Simulation summary

r2SCAN-L gives CsCl-type CsBr (remark: without LO-TO splitting) a highest Γ-point phonon frequency of 70 cm^-1. In the lab, CsBr (Pm-3m) shows a highest zone-centre phonon of 76.39 cm⁻¹ (measured phonon dispersion).

DFT-PBEsol gives NaCl-type SnTe (remark: without LO-TO splitting) a highest Γ-point phonon frequency of 33 cm^-1. When it is measured, the zone-centre TO phonon is 3.2 meV (rock salt, 4 K).

DFT-HSE06 predicts that GdFeO3 (space group Pnma) (remark: without LO-TO splitting) has a highest Γ-point phonon frequency of 665 cm^-1. Experimentally, it has a highest zone-centre phonon of 640.5 cm⁻¹ (powder, 80 K, Raman).

rev-vdW-DF2 predicts that powellite (CaMoO₄) (remark: without LO-TO splitting) has a highest Γ-point phonon frequency of 864 cm^-1. Measurements on it find a highest zone-centre phonon of 877 cm⁻¹ (Raman spectroscopy).

AM05 gives scheelite-type BaMoO4 (space group I41/a) (remark: without LO-TO splitting) a highest Γ-point phonon frequency of 891 cm^-1. Experiment gives BaMoO4 (I41/a) a highest zone-centre phonon of 892 cm⁻¹ (spontaneous Raman).

revPBE predicts that ZrS3 (space group P21/m) (remark: without LO-TO splitting) has a highest Γ-point phonon frequency of 524 cm^-1. In the lab, it shows a highest zone-centre phonon of 527 cm⁻¹ (298 K, Ag mode, Raman).

OFR2 predicts that wurtzite GaN (space group P63mc) (remark: without LO-TO splitting) has a highest Γ-point phonon frequency of 677 cm^-1. In the lab, it shows a highest zone-centre phonon of 692 cm⁻¹ (300 K, inelastic x-ray scattering).

r2SCANh gives rock-salt NaF (space group Fm-3m) (remark: without LO-TO splitting) a highest Γ-point phonon frequency of 264 cm^-1. In the lab, NaF (Fm-3m) shows a highest zone-centre phonon of 250.5 cm⁻¹.

r2SCANh gives coloradoite (HgTe) (remark: without LO-TO splitting) a highest Γ-point phonon frequency of 102 cm^-1. In experiments on HgTe (zinc blende, F-43m), the highest zone-centre phonon is 116 cm⁻¹ (film, 1.5 K, resonant Raman scattering).

LAK gives rock-salt AgBr (space group No. 225) (remark: without LO-TO splitting) a highest Γ-point phonon frequency of 74 cm^-1. Experimentally, it has a highest zone-centre phonon of 79 cm⁻¹ (290 K, far-infrared reflection).

PBE0 gives 1T-PtS2 (space group P-3m1) (remark: it relaxed far from the starting structure; without LO-TO splitting) a highest Γ-point phonon frequency of 348 cm^-1. In the lab, PtS2 (P-3m1) shows a highest zone-centre phonon of 343 cm⁻¹ (film, Raman).

RPBE predicts that Rb₂ZrF₆ (space group No. 164) (remark: without LO-TO splitting) has a highest Γ-point phonon frequency of 536 cm^-1.

rev-vdW-DF2 gives zinc-blende ZnS (remark: without LO-TO splitting) a highest Γ-point phonon frequency of 268 cm^-1. In experiments on ZnS (F-43m), the highest zone-centre phonon is 277 cm⁻¹ (Raman scattering at room temperature).

rev-vdW-DF2 predicts that vacancy-ordered double perovskite Cs₂SnI₆ (remark: without LO-TO splitting) has a highest Γ-point phonon frequency of 152 cm^-1.

vdW-DF3-opt2 predicts that FeSb₂O₄ (space group No. 135) (remark: without LO-TO splitting) has a highest Γ-point phonon frequency of 629 cm^-1. When FeSb2O4 (P42/mbc) is measured, the highest zone-centre phonon is 709 cm⁻¹ (polarised Raman).

revPBE+D3 gives rock-salt LiCl (space group No. 225) (remark: without LO-TO splitting) a highest Γ-point phonon frequency of 232 cm^-1. In experiments on LiCl (Fm-3m), the highest zone-centre phonon is 201 cm⁻¹ (film, far-infrared transmission).